CaLa (space group P-6m2, hexagonal) by DFT-PBEsol -> V/N 36.8 Å^3/atom
CsKS (space group R-3m) by MACE-MPA-0 (machine-learned potential) -> V/N 40.9 Å^3/atom
InGa3P4 (space group P3m1, trigonal) by DFT (LDA) -> V/N 21.1 Å^3/atom
CaTiF6 (space group Fm-3m, cubic), +1% axial strain in the [110] direction by SevenNet-l3i5 (machine-learned potential) -> V/N 18.1 Å^3/atom [experimental value: unstrained CaTiF6 (R-3m): volume = 16.99 Å³/atom (diffraction)]
HfSc3Ga4Sb4 (space group I4mm, tetragonal) by r²SCAN-L -> V/N 22.0 Å^3/atom
V7Cr (space group I4/mmm, tetragonal), +1.5% equibiaxial strain in (001) by DFT-HSE06 -> V/N 12.8 Å^3/atom
BaPt2Au4 (space group I4/mmm, tetragonal) by mBEEF -> V/N 19.2 Å^3/atom
Cu2ZnSiO4 (space group C2/m, monoclinic) by DFT-PBEsol -> V/N 10.3 Å^3/atom
In3GaSe3S (space group Cm), +0.5% uniaxial strain along [001] by SevenNet-0+D3(BJ) (machine-learned potential) -> V/N 27.5 Å^3/atom
NbRh3 (space group Pm-3m) by HSE12 -> V/N 14.1 Å^3/atom [experimental value: volume = 14.34 Å³/atom (diffraction)]
TiY3N4 (space group Pm, monoclinic) by PET-OMAD-S (machine-learned potential) -> V/N 15.4 Å^3/atom
Si2GeC (space group P-4m2, tetragonal) by DFT (LDA) -> V/N 14.5 Å^3/atom
Li2PtS2 (space group Cmc21, orthorhombic) by DFT-PBEsol -> V/N 16.0 Å^3/atom
MgCdS2 (space group P-4m2, tetragonal) by DFT-PBEsol -> V/N 23.6 Å^3/atom
TaWMoP3 (space group R3) by r²SCAN+D3(BJ)-ATM -> V/N 14.7 Å^3/atom
orthorhombic tridymite (SiO2) (space group C2221, orthorhombic) by non-SCC DFTB (tight binding) -> V/N 13.9 Å^3/atom [experimental value: volume = 15.08 Å³/atom (diffraction)]